DFT results

## rhombohedral ScHf2Fe9 [R-3m], uniaxial strain ∥ [0001]: -1.5%
GGA-PBEsol results
lattice constant a: 4.813 Å
lattice constant c: 23.00 Å
density: 9.766 g/cm³
mean distance to the nearest neighbour: 2.465 Å
shortest distance from Hf to its first shell of neighbours: 2.747 Å
longest distance from Hf to its first shell of neighbours: 3.249 Å

## monoclinic C7H8N2O2 [Cc]
rVV10 results
hole mass (harmonic mean over directions): 2.201 m_e

## cubic ZnSe2 [Fm-3m]
LDA results
density of states within about 0.2 eV of the Fermi level: 0.579 states/eV per atom
mean Fermi velocity: 8.871 10⁵ m/s

## NiPtRu6 [P4/nmm]
r²SCAN results
density of states within about 0.4 eV of the Fermi level: 1.124 states/eV per atom

## tetragonal RhPdAs [P4/nmm]
r²SCAN+rVV10 results
volume: 15.4 Å³/atom

## tetragonal SrCuMnGe2 [I-4m2], ε = +3% along [001], all other strain components zero
HSE results
computed band gap: 0.00 eV

## orthorhombic CaMn2O5 [Pmmn], uniaxial strain ∥ [001]: +2%
GGA-PBEsol results
computed band gap: 0.44 eV

## tetragonal Co2PtAl3 [P4/mmm]
rev-vdW-DF2 results
density of states within about 0.2 eV of the Fermi level: 0.342 states/eV per atom
shear modulus (Hill average): 95.44 GPa
Young's modulus (Hill average): 244.9 GPa
elastic constant C11: 351.6 GPa
elastic constant C12: 76.87 GPa
elastic constant C13: 149.2 GPa

## tetragonal MoRh3Pt4 [I4/mmm]
r²SCAN results
volume: 14.7 Å³/atom

## YScSe2O6F2 [Pm]
r²SCAN results
remark: doubtful
hole mass (harmonic mean over directions): 2.007 m_e

## trigonal TlRhCrO6 [P312]
PBEsol+U results
remark: doubtful
net moment: 0.00 μB/atom

## tetragonal LaCrCl2F4 [I4/mmm]
GGA-PBEsol results
lattice constant a: 5.927 Å
lattice constant c: 10.19 Å
density: 3.133 g/cm³
mean distance to the nearest neighbour: 2.055 Å
shortest distance from Cl to its first shell of neighbours: 2.316 Å
longest distance from Cl to its first shell of neighbours: 2.316 Å

## hexagonal ordered Ti1.5Zr0.5BiP [P-6m2]
r²SCAN+SOC results
density of states within about 0.4 eV of the Fermi level: 0.501 states/eV per atom

## monoclinic H8NC3Cl [P21/c], uniaxial strain ∥ [010]: +2.4%
r²SCAN+D3(BJ)-ATM results
remark: without LO-TO splitting
top optical phonon: 3147 cm-1

## Sr2SnO4 [Cmce]
HSE results
computed band gap: 4.61 eV
measured: optical gap 4.6 eV (roughly, at an unstated temperature, by optical absorption)

## tetragonal MnRh2In [P4/mmm], (001) biaxial strain, ε = +1%
SevenNet-0 (machine-learned potential) results
lowest optical phonon at the zone centre (negative if imaginary): 113.7 cm⁻¹

## tetragonal ZnMoF6 [P4/mmm], P4/mmm configuration, 67% heteroatomic pairs
PET-OMat-S (machine-learned potential) results
volume: 16.8 Å³/atom

## LuGaAl2O6 [P4/mmm]
SevenNet-l3i5 (machine-learned potential) results
lowest optical phonon at the zone centre (negative if imaginary): -348.6 cm⁻¹

## orthorhombic Ti2Ru7 [Fmmm], uniaxial strain ∥ [001]: +0.5%
HSE12s results
density of states within about 0.2 eV of the Fermi level: 0.802 states/eV per atom
energy relative to the unstrained cell: 0.268 meV/atom
uniaxial stress, positive in tension: 1.048 GPa

## Na2AuGaF6 [C2/m]
GGA-PBEsol results
elastic Debye temperature: 237.7 K

## trigonal ordered Ba1.5Ca0.5HfS4 [P-3m1]
r²SCAN results
volume: 29.7 Å³/atom

## hexagonal Au2SnSb [P-6m2]
OFR2 results
density of states within about 0.2 eV of the Fermi level: 0.420 states/eV per atom

## cubic InCr4NiSe8 [F-43m]
HSE results
remark: doubtful
largest spin moment on one atom: 3.210 μB

## cubic Na3AuTe2 [I4132], ε = +3.6% along [111], all other strain components zero
MACE-MPA-0 (machine-learned potential) results
energy relative to the unstrained cell: 3.926 meV/atom
uniaxial stress, positive in tension: 1.060 GPa